At the DFT-r2SCAN level, Ru2GeSi (#4) shows a unit-cell edge length a of 4.776 angstrom, a lattice constant b of 4.785 angstrom, a unit-cell parameter c of 4.794 angstrom, a mass density of 9.181 g/cm³, an average distance from each atom to its closest neighbor of 2.413 angstrom and a conventional unit-cell parameter β of 90.99 °.
According to r2SCAN+rVV10, C26H18N4Ni (Cmc21) (at 1 GPa) (remark: doubtful) has a unit-cell edge length a of 20.11 angstrom, a lattice constant b of 12.60 angstrom, a unit-cell parameter c of 6.604 angstrom and a (V − V_0)/V_0 of -5.471 %. Measurements on C26H18N4Ni (Cmc21) find a = 20.428, b = 12.905, c = 6.973 Å (150 K, diffraction, on the paper's own axes).